Calculated properties

Crystal & Symmetry & Method & Result & experiment \\
\hline
LaAuSb$_{2}$ & #129 & r2SCAN+D4 & energy of formation -0.9 eV/atom & - \\
Li2GeO3 & Cmc21 & RPBE & energy of formation -1.8 eV/atom & - \\
B1 gadolinium(III) nitride & - & RPBE & calculated band gap 0.0 eV & GdN (Fm-3m): band gap 0.95 eV (film, 95 nm, optical absorption) \\
orthorhombic strontium bismuth niobium oxide & - & PBEsol & calculated band gap 2.4 eV & band gap 3.43 eV (orthorhombic) \\
caesium thiocyanate (CsSCN) & #62 & r2SCAN & volume 27 Å³/atom & volume 26.31 Å³/atom (diffraction) \\
NaB$_{15}$ & #74 & BEEF-vdW & energy of formation -0.1 eV/atom & - \\
monoclinic perovskite bismuth manganese trioxide & #15 & BEEF-vdW & spin moment of Mn 3.67 μB & BiMnO3 (monoclinic perovskite, C2): ordered moment 3.2 μB (for Mn, 20 K, neutron powder diffraction) \\
1T-chromium ditelluride & #164 & PBEsol & energy of formation -0.1 eV/atom & - \\